Calculated properties

## TaReO6 in Fm-3m
r²SCAN results
net spin moment: 0.0 μB per atom

## hBN with substitutional C at the B(0,0), B(0,1), B(1,1), B(1,2), N(0,0), N(0,1), N(1,1) and N(1,2) sites under (+1, +1)% strain
ΔSCF with r2SCAN results
triplet energy ET: 1.48 eV

## NbSe2Cl2 in P-1, #2
r2SCAN+rVV10 results
crystal density: 4.49 g/cc
E_hull (compound itself excluded from the hull): -9 meV atom⁻¹
energy of cohesion: 4.13 eV/atom

## CuBS2 in Pna21, #33
HSE results
calculated band gap: 3.3 eV
lab value: CuBS2 (I-42d): optical gap = 3.61 eV (at an unstated temperature, by diffuse reflectance, on a powder)

## Li4TeI2 in R-3m, #166
r2SCAN+rVV10 results
crystal density: 3.47 g/cc
E_hull (compound itself excluded from the hull): 17 meV atom⁻¹
energy of cohesion: 2.97 eV/atom

## Cs2NiF6 in Fm-3m, #225
r²SCAN results
stabilisation energy of the self-trapped hole relative to the delocalised hole: 0.71 eV
energy of the self-trapped hole level above the valence band maximum: 1.59 eV

## TlSe-type TlInSe2
r2SCAN+rVV10 results
net spin moment: 0.0 μB per atom

## GaSbO4 in Cmmm, #65
optB86b-vdW results
calculated band gap: 0.9 eV

## NaCaAs in Pnma, #62, hydrogen interstitial
the study of a defect in HSE06 (on r2SCAN+rVV10's structures) results
EC − ED (HSE06): 1.02 eV
HSE06 defect acceptor level above the VBM: 0.82 eV
HSE06 energy separation between the deepest defect level and the nearest band edge: 0.82 eV

## L10 CuAu in P4/mmm, no spin
r²SCAN results
ΔHf: -0.1 eV/atom
lab value: CuAu (P4/mmm): formation enthalpy = -18 kJ/mol, or -0.0932 eV per atom (at 320 K, by liquid tin solution calorimetry)

## WS2 with 10% MoS2, doped with 10^20.55 cm⁻³ Nb, grown at 800 °C with anion share 1 and 10^−2 bar of hydrogen, annealed at 500 °C
VASP (PBEsol) results
remark: hydrogen from H2 or its compound with the anion, whichever gives it the lower chemical potential; in holes, at the solubility limit
log₁₀ of the upper limit on doping in cm⁻³: 20.67

## SiC: 4H-SiC with 3 H added and 1 Si removed, in charge state +1, structure ea6094
Our DFT code (PBEsol) results
net change in energy since the start: -9.36 eV

## WS2:Nb ([Nb] = 10^20 cm⁻³, growth temperature 1100 °C, anion share 0.3)
VASP (PBEsol) results
log10 of the p-type carrier density in 1/cm³: 20.00
acceptor level EA: 0.110 eV
decimal logarithm of the solubility in atoms per cubic centimetre: 20.65
μ − μ_sat: -0.413 eV

## LaRu2B2 in Fddd, (111) surface
GGA-PBE results
workfunction: 2.9 eV

## GaP (Hg knock-on, strain +1.5%)
Our DFT code (PBE, frozen lattice) results
threshold displacement energy: 9.16 eV
threshold electron beam energy for displacement damage: 546 keV
Frenkel pair formation energy: 7.57 eV
return barrier: 1.59 eV

## RbBa2PdH5 in I4/mcm, #140
r²SCAN results
net spin moment: 0.0 μB per atom

## CsCl-type HfRu(210) slab
GGA-PBE results
surface energy γ: 2.5 J/m²

## TlCdCl3 in Pnma, #62, sulfur at the chlorine position
r2SCAN+rVV10, against HSE06's band edges results
donor ionization energy: 4.01 eV
dopant acceptor level above the valence band maximum: 1.14 eV
distance of the deepest charge transition level from the closer band edge: 1.14 eV

## Li2PtCl6 in R-3
HSE06+D3 results
net spin moment: 0.0 μB per atom

## CoP2(100) slab in P21/c, #14
learned potential, on a structure that it relaxed and DFT didn't results
MLIP adsorption energy of C (MLIP-relaxed structure, no DFT relaxation): 3.69 eV
ML-potential ΔE_ads(CH3) on the ML-relaxed, not DFT-relaxed, structure: -0.16 eV
MLIP-predicted ΔE_C* − ΔE_CH3* on a structure relaxed with the MLIP only: 3.84 eV

## KLiWO4 in P63, #173
r2SCAN+rVV10 results
average volume per atom: 17 Å3/atom

## CuAlS2 in Pmc21, #26
HSE06+D3 results
average volume per atom: 18 Å3/atom
lab value: CuAlS2 (I-42d): volume = 18.57 Å³/atom (diffraction)

## 5 µm thick 3C-BP layer doped at 2 × 10¹⁵ cm⁻³
VASP (PBE) results
remark: an upper limit
base-10 logarithm of the tunnel current density at breakdown: -20 A/cm²

## YBi2HO4 in P4/mmm, #123
r²SCAN results
crystal density: 7.51 g/cc
E_hull (compound itself excluded from the hull): 194 meV atom⁻¹
energy of cohesion: 4.55 eV/atom